Computed values

formula & symmetry & case & measured & method & remark & result \\
\hline
IrTaO$_4$ & P2$_1$/c, No. 14 & pressure: 5 GPa & - & r²SCAN & - & longest Ta–neighbour distance in the first coordination sphere 2.021 Å; volume change -1.594 % \\
SnHfCd$_2$O$_6$ & I4mm, No. 107 & pressure: 6 GPa & - & PET-MAD-S 1.6 (machine-learned potential) & - & mean atomic volume 13.1 Å³ per atom \\
ZnCd$_2$I$_6$ & P-3m1, No. 164 & - & - & DFT-LDA & - & electron band mass 0.38 m_e \\
Cu$_2$AlCo & P4mm, No. 99 & - & - & MACE-MPA-0 (machine-learned potential) & without LO-TO splitting & highest optical phonon frequency at Γ 290 cm-1 \\
Hg7SeSTe5 & Cm & +1.5% biaxial strain in the (001) plane, other dimensions held & - & SCAN & - & strain energy per atom 4.428 meV/atom; average in-plane normal stress (+ tensile, − compressive) 1.426 GPa \\
Zr4NbN5 & R-3m & - & - & r²SCAN & - & mean atomic volume 11.8 Å³ per atom \\
Ni$_2$PdRu$_2$Si$_{10}$ & R3m, No. 160 & - & - & PET-OMat-S (machine-learned potential) & - & formation energy from the elements -0.31 eV atom⁻¹ \\
Mn2Ge2Se2TeS & Pm & - & - & optB88-vdW & not the ground state & net magnetization 1.23 μ_B/atom \\
Ce2CuS4 & I4/mmm & - & - & SevenNet-0 (machine-learned potential) & without LO-TO splitting & highest optical phonon frequency at Γ 398 cm-1 \\
PdP$_6$H$_{12}$O$_4$ & C2/m, No. 12 & - & - & r²SCAN+rVV10 & - & DOS near E$_F$ (about ±0.4 eV) 0.125 states/eV per atom \\
HgS & P6$_3$mc, No. 186 & (0001) plane strained biaxially by +2.25% & unstrained HgS (F-43m): volume 25.05 Å³/atom (diffraction) & Stillinger-Weber (force field) & - & mean atomic volume 25.7 Å³ per atom \\
PbZn$_2$Cd$_2$GeO$_8$ & Pmm2, No. 25 & sheared by +4.5% between the [100] and [010] axes & - & GGA-PBE & doubtful: the gap is so narrow that the bands may be crossed or inverted & theoretical bandgap 0.14 eV \\
Hg$_3$S$_2$Se & Cm, No. 8 & - & - & r²SCAN & - & mean atomic volume 27.3 Å³ per atom \\
ordered In$_{0.5}$Ga$_{0.5}$Se$_{0.25}$Te$_{0.75}$ & Fmm2, No. 42 & uniaxial [010] strain of +1.5% & - & GGA-PBE & - & mean atomic volume 30.6 Å³ per atom \\
HfPdNi2Ge2 & P4mm & +1.2% shear strain between [100] and [001] & - & GGA-PBEsol & - & DOS near E$_F$ (about ±0.2 eV) 0.991 states/eV per atom; strain energy per atom 0.103 meV/atom; shear stress τ 0.216 GPa \\
TaCrO$_4$ & Cmmm, No. 65 & - & - & GGA-PBE & - & max. atomic spin moment m$_s$ 2.784 μB \\